Simulation summary

Within PBEsol, Al2GaInSe6 (space group P-3m1, trigonal) (remark: without LO-TO splitting) is found to have an ω_max(Γ) of 383 cm⁻¹.
Zn4HgSe4Te (space group Imm2, orthorhombic) was studied in Stillinger-Weber (force field), where its cell volume per atom equals 25.0 A^3/atom.
TiZrSi4 (space group C2/m, monoclinic) was studied in r2SCAN, where its lattice parameter a equals 14.26 Å, its lattice constant b equals 3.616 Å, its lattice parameter c equals 7.231 Å, its calculated density equals 4.479 g/cc, its average nearest-neighbour interatomic distance equals 2.515 Å and its lattice parameter β (conventional cell) equals 90.09 deg.
PdAu2Cu3Sn2 (space group Pm) was studied in revTPSS, where its N(E) within ~0.2 eV of EF equals 0.289 states/eV per atom.
Al2GaInO6 (space group R3, rhombohedral) (+1.2% uniaxial strain along [0001]) was studied in PBEsol, where its strain averaged over the two transverse directions equals -0.231 %.
epsilon-SnCu3 (space group Pmmn, orthorhombic) (-2.4% biaxial strain in the (001) plane) was studied in PBEsol, where its distance from Sn to its farthest first-shell neighbor equals 2.808 Å and its strain perpendicular to the (001) plane equals 3.470 %.
Pb2NbSnO6 (space group P4mm) was studied in PBEsol, where its cell volume per atom equals 14.5 A^3/atom.
TaW7 (space group P2/m) (-1.5% uniaxial strain along [001]) was studied in PBEsol, where its N(E) within ~0.2 eV of EF equals 0.400 states/eV per atom, its E_strained − E_unstrained equals 5.088 meV atom⁻¹ and its σ_uniaxial (tensile > 0) equals -6.162 GPa.
alpha-Zr2N2S (+2.4% biaxial strain in the (11-20) plane) was studied in HSE06@PBE, where its calculated band-gap energy equals 1.61 eV. Experiment gives Zr2N2S (P63/mmc) an optical gap of 2.9 eV (film, nanostructure, 99 nm, ellipsometry).
Within PBE, Sb2RuAlO6 (space group C2/m, monoclinic) (at 12 GPa) is found to have a N(E) within ~0.2 eV of EF of 0.325 states/eV per atom and a spin polarisation near the Fermi level of -17.32 %.
V2LaKO6 (space group P4/mmm, tetragonal) was studied in MACE-MPA-0 (machine-learned potential) (remark: without LO-TO splitting), where its ω_max(Γ) equals 440 cm⁻¹.
Within GLLB-SC, AlIn2Sb3 (space group I-4m2, tetragonal) (+1% biaxial strain in the (001) plane) is found to have a calculated minimum direct energy gap of 0.584 eV.